Calculated properties

Zr2NbSi2 (space group P4/mbm)
functional: r2SCAN
volume: 17.8 A^3/atom

OsLiF6 (space group R-3)
functional: r2SCAN
bulk modulus K: 18 GPa

Cu (space group Fm-3m), (311) surface
functional: PBEsol
vacuum work function: 4.58 eV
experimental value: work function = 4.42 eV ((311) face)

ZrNiAl-type SnPtLa
functional: r2SCAN+rVV10
bulk modulus K: 106 GPa

VMnCuO4 (space group Cmcm)
functional: r2SCAN+U
bulk modulus K: 121 GPa

ZnFeSn2O6 (space group P1)
functional: Boltzmann equation in r2SCAN+U
remark: without scattering by spins
ratio of maximum to minimum directional lattice thermal conductivity at 300 K from the Boltzmann transport equation with r2SCAN+U: 1.34
lowest directional κL at 300 K (r2SCAN+U, phonon BTE): 5.57 W m⁻¹ K⁻¹
isotropically averaged lattice contribution to the thermal conductivity at 300 K (DFT+U, r2SCAN functional): 6.60 W m⁻¹ K⁻¹

Bi4SiS7 (space group P-3m1)
functional: the Bethe-Salpeter equation for an X-ray absorption spectrum (on r2SCAN's bands)
σ_abs at the first S K-edge XAS peak (BSE): 0.44 Mb

Zr6ON5 (space group C2/m)
functional: anisotropic Eliashberg theory in r2SCAN
Tc (anisotropic Eliashberg, r2SCAN): 19.8 K

Mg8In (space group I4/mmm)
functional: r2SCAN
formation energy: -0.04 eV per atom

Na3GeTe3 (space group P21/c), temperature: 300
functional: Boltzmann equation in PET-MAD, on a structure that the potential relaxed and DFT didn't
average phonon linewidth as a percentage of frequency at 300 K from a BTE calculation with a machine learning potential (MLP): 17.98 %

CuGa3P2Se2 (space group P-4m2)
functional: HSE06 with spin-orbit coupling where it matters, averaged at 300 K, over all directions
average effective mass of holes with the HSE06 hybrid functional: 0.64 mₑ

spinel cobalt ferrite (space group Fd-3m)
functional: PBEsol+DMFT at 600 K with no U on the anions, paramagnetic, at long wavelengths
long-wavelength refractive index from DMFT: 1.90
experimental value: refractive index = 2.48 (at 589 nm)

gallium arsenate (space group C2221)
functional: r2SCANh
volume: 14.9 A^3/atom
experimental value: GaAsO4 (P3121): volume = 13.63 Å³/atom (293 K, diffraction)

ThY2 (space group R-3m)
functional: r2SCAN
volume: 32.5 A^3/atom

LaScB2O6 (space group R-3), wavelength: 589
functional: HSE06 with independent particles, at 589 nm
n at 589 nm (HSE06, for ħω < direct Eg): 1.79
birefringence Δn at 589 nm from the HSE06 band structure (for a photon energy below the direct gap): 0.059

Ni2ErP2 (space group I4/mmm), (001) surface plane, spin polarisation off
functional: r2SCAN
surface energy: 1.50 J m⁻²